DFT results

Task: estimate the SevenNet-0 (machine-learned potential) result for Nb$_6$C$_5$P [P-31m, #162].
Answer: C44 68.45 GPa, Poisson's ratio from the Hill-averaged bulk and shear moduli 0.418, longitudinal wave speed c$_L$ in a polycrystal 6.216 km s⁻¹, v$_t$ (polycrystal) 2.335 km s⁻¹ and Debye temperature Θ$_D$ from the average sound velocity 341.6 K

Task: estimate the HISS result for Fe3B [I-42m].
Answer: net spin moment 1.99 μ_B/atom

Q: What does GGA-PBEsol give for Sb$_4$Ta$_2$O$_{11}$ [P-1, #2]?
A: The computed direct gap E$_g$,dir is 2.592 eV.

Q: What does EAM (force field) give for Ni$_6$Zr$_7$ [R-3m, #166]?
A: The bulk modulus K is 123 GPa.

Q: What does GGA-PBEsol give for TaFe2B4 [Immm]?
A: The atomic volume is 8.4 Å³/atom.

Q: What does GGA-PBEsol give for Hf3Zr3GeSi2 [P-62m] (remark: doubtful)?
A: The density of states within about 0.2 eV of the Fermi energy is 0.588 states/eV per atom.

Task: estimate the HSE06 hybrid DFT result for Al$_2$PbO$_4$ [P2$_1$/m, #11] (on the lattice of CaAl2O4).
Answer: mean nearest-neighbour distance 1.926 Å and avg. NN distance at the Pb site (7 neighbors) 2.489 Å

Task: estimate the TPSSh result for AlInLi$_2$S$_2$TeSe [P1, #1].
Answer: computed direct gap E$_g$,dir 2.950 eV

Task: estimate the HSE06+BSE result for HgBe4S5 [I-4].
Answer: power reflection coefficient at 589 nm 19.68 % and n(589 nm) 2.595

Task: estimate the mBJ result for Ta$_2$O$_5$ [Pbam, #55] (-2% uniaxial strain along [100]) (remark: doubtful).
Answer: hole effective mass m$_h$* harmonically averaged over directions 5.091 m0

Experiment gives Pb3O4 (Pbam) a volume of 18.19 Å³/atom (180 K, diffraction).
Task: estimate the rVV10 result for Pb3O4 [P21/c].
Answer: atomic volume 19.0 Å³/atom

Task: estimate the MS0 result for C$_6$H$_4$Br$_2$O$_2$S [Pc, #7] (remark: doubtful).
Answer: hole effective mass m$_h$* harmonically averaged over directions 5.524 m0

Q: What does r2SCAN meta-GGA give for Ni$_7$Ca$_3$SiGe [R3m, #160]?
A: The atomic volume is 14.8 Å³/atom.

Q: What does HSE06 hybrid DFT give for Al$_3$In$_5$N$_4$Sb$_4$ [R3m, #160]?
A: The heat of formation is 0.02 eV per atom.

Task: estimate the DFT-LDA result for GaAlSe3 [Cmc21] (-1% uniaxial strain along [001]).
Answer: computed VBM–CBM gap 0.82 eV

Q: What does Stillinger-Weber (force field) give for HgCd$_4$Te$_2$Se$_3$ [Cm, #8]?
A: The atomic volume is 30.2 Å³/atom.

Task: estimate the HSE06 hybrid DFT result for Pt$_3$Co$_3$Fe [Cm, #8] (on the lattice of FeCo3Ni3).
Answer: computed VBM–CBM gap 0.00 eV

Task: estimate the GGA-PBEsol result for TiCd$_6$O$_8$ [Fm-3m, #225].
Answer: atomic volume 13.4 Å³/atom

Task: estimate the r2SCAN meta-GGA result for Ti3TaAl2C2 [P3m1].
Answer: a-axis length 3.055 Å, unit cell dimension c 13.80 Å, mass density 5.991 g/cm^3, mean nearest-neighbour distance 2.306 Å, shortest center-to-vertex distance in the Ti coordination polyhedron 2.102 Å and distance from Ti to its farthest first-shell neighbor 2.113 Å

Q: What does MS-PBEl give for In3AuAl3Ge2 [P-62m] (remark: doubtful)?
A: The density of states within about 0.2 eV of the Fermi energy is 0.351 states/eV per atom.

Task: estimate the HSE06 hybrid DFT result for Mg$_2$Cr$_4$CAs [P-3m1, #164].
Answer: net spin moment 1.90 μ_B/atom

Q: What does DFT-LDA give for CaH$_2$ [Fm-3m, #225] (-0.5% biaxial strain in the (001) plane)?
A: The strain energy is 0.288 meV per atom and the mean in-plane stress (negative in compression) is -0.561 GPa.

Q: What does MN15-L give for MnHf$_2$CrZr$_2$ [Cmcm, #63]?
A: The density of states within about 0.4 eV of the Fermi energy is 1.033 states/eV per atom.

Task: estimate the r2SCAN meta-GGA result for Ga$_2$MgAg$_2$Y$_2$ [P-1, #2] (P-1 order).
Answer: atomic volume 20.9 Å³/atom